Within GGA-PBEsol, a neutral F interstitial defect in rock-salt indium nitride in Fm-3m (32-site supercell) is found to have an average DOS within approximately ±0.4 eV of the Fermi level of 0.246 states/eV per atom. Within PBEsol+D3(BJ), Be2Cu4Sn2PS7 in Cm (distant dopant pair) (remark: doubtful: it includes the strain energy of another functional's geometry) is found to have a defect pairing energy (negative when pairing is favourable) of -0.001 eV. The (100) surface of Ti6RhNi5 in C2/m (12.7 Å film) was studied in GGA-PBEsol, where its average nearest-neighbor distance ⟨d_NN⟩ equals 2.476 Å, its film thickness (nucleus to nucleus) equals 10.78 Å and its shortest interatomic distance d_min equals 2.413 Å. Hf incorporated on the U sublattice in UReB3 in P6_3/mmc (site fraction 1/6) was studied in SCAN+rVV10, where its energy of substitution equals -0.38 eV. Sn incorporated on the Pt sublattice in fluorite-type platinum dialuminide in Fm-3m (site fraction 1/16) was studied in GAM, where its average DOS within approximately ±0.4 eV of the Fermi level equals 0.359 states/eV per atom. Within GGA-PBEsol, O incorporated on the N sublattice (site 4 of 4) in In5GaN6 in R3 (site fraction 1/12) is found to have an energy of substitution of -2.18 eV. A (001) slab of V4AgTe8 in F-43m (thickness t = 16.3 Å) was studied in GGA-PBEsol, where its work function φ equals 4.95 eV. Within SCAN+rVV10, Mg2NH in Fd-3m is found to have an energy at which optical absorption first reaches 10 per micrometre of 3.397 eV, a reflectance R at λ = 589 nm of 17.20 %, an index of refraction n for 589 nm light of 2.414, an optical constant k at λ = 589 nm of 0.085, an index of refraction n for 193 nm light of 1.825 and an optical constant k at λ = 193 nm of 1.470. Within r²SCAN, MgCd2Sc3Ta3 in Fmm2 is found to have a calculated energy gap of 0.00 eV. The neutral S vacancy in mercury indium sulfide thiospinel (28 atoms per supercell, pure elements as reference) was studied in DFT-LDA (remark: doubtful: it includes the strain energy of another functional's geometry), where its defect formation enthalpy ΔH_f equals 1.93 eV. A (11-20) slab of WCoNi2Si5 in P3m1 (thickness t = 3.7 Å) was studied in EV93, where its average DOS within approximately ±0.2 eV of the Fermi level equals 0.623 states/eV per atom. At2Br in C2 was studied in rVV10 (remark: doubtful), where its m_h* (harmonic average over directions) equals 1.309 m0. Within GGA-PBEsol, a (110) slab of TiRhCuSn in F-43m (thickness t = 6.6 Å) is found to have a surface energy of 1.57 J m⁻². The (111) surface of CrIr3 in Pm-3m (6.5 Å film) was studied in HISS (remark: doubtful), where its spin polarization around the Fermi energy equals 23.96 %. Fe incorporated on the Ni sublattice in Ni2Cu4Al9 in P-3m1 (site fraction 1/6) was studied in GGA-PBEsol, where its energy of substitution equals 0.34 eV. Within r²SCAN, the neutral B vacancy in Ba3Rh7B2 in C2/m (36 atoms per supercell, pure elements as reference) is found to have a defect formation enthalpy ΔH_f of 2.62 eV. The (10-10) surface of Mn2Fe3Al4 in P-3m1 (3.5 Å film) was studied in HSE, where its work function φ equals 4.07 eV. Hf3Rh4Pt in P4/mmm was studied in r²SCAN, where its unit-cell edge length a equals 4.350 Å, its unit cell dimension c equals 6.912 Å, its theoretical density equals 14.50 g/cm^3, its average nearest-neighbor distance ⟨d_NN⟩ equals 2.744 Å and its mean separation ⟨d⟩ between platinum and its 14 closest neighbors equals 3.000 Å. Within r²SCAN, BaMgZn2Ga2 in P-3m1 is found to have an average DOS within approximately ±0.2 eV of the Fermi level of 0.420 states/eV per atom. α-Cu3V2O8 in P-1 was studied in r²SCAN, where its calculated largest gap near E_F equals 0.739 eV and its calculated energy of the lowest unoccupied state relative to the highest occupied state equals 0.739 eV. Experimentally, it has a band gap of 2.18 eV (powder, diffuse reflectance). Within DD-PBE0, indium monosulfide (InS) in Pnnm is found to have a calculated largest gap near E_F of 2.059 eV and a calculated energy of the lowest unoccupied state relative to the highest occupied state of 2.059 eV. As measured, it has a band gap of 1.9 eV (orthorhombic). Within r²SCAN+SOC, a (110) slab of Ru4RhAl5 in P4/mmm (thickness t = 8.4 Å) is found to have an average DOS within approximately ±0.2 eV of the Fermi level of 0.710 states/eV per atom. K2MnCl6 in Fm-3m was studied in HSE, where its calculated energy gap equals 2.00 eV. A (10-10) slab of Y3PtAl3Si2 in P-62m (thickness t = 5.9 Å) was studied in DFT-LDA, where its calculated energy gap equals 0.00 eV. The (100) surface of SrMgPd2Ga in I-4m2 (4.2 Å film) was studied in HISS+SOC (remark: doubtful: it includes the strain energy of another functional's geometry), where its surface energy equals 0.84 J m⁻². A 2D form of HfPt4S4Se6 in Cm (2-layer) was studied in r²SCAN+D3(BJ), where its m_h* (harmonic average over directions) equals 0.291 m0. Within SOGGA, La incorporated on the vanadium sublattice in L12 VPd3 (site fraction 1/8) (remark: doubtful) is found to have a total spin magnetic moment of the cell of 7.774 μ_B. A (010) slab of Pb5Se4Te in Immm (thickness t = 9.3 Å) was studied in BEEF-vdW, where its calculated direct band gap equals 0.800 eV. A (110) slab of ScPdCuSn in F-43m (thickness t = 4.5 Å) was studied in HSE (remark: doubtful: it includes the strain energy of another functional's geometry), where its surface energy equals 1.27 J m⁻². Ti4Nb4Rh in I4/mmm was studied in BLYP, where its average DOS within approximately ±0.4 eV of the Fermi level equals 1.377 states/eV per atom. Sr2In4O7N in P1 (distant dopant pair) was studied in MS-B86bl (remark: doubtful: it includes the strain energy of another functional's geometry), where its defect pairing energy (negative when pairing is favourable) equals 0.015 eV. P incorporated on the O sublattice (next to 1 Ge) in CaTiGeO5 in C2/c (site fraction 1/20) was studied in r²SCAN+rVV10, where its total spin magnetic moment of the cell equals 1 μ_B and its largest single-site spin moment (m_max) equals 0.380 μ_B.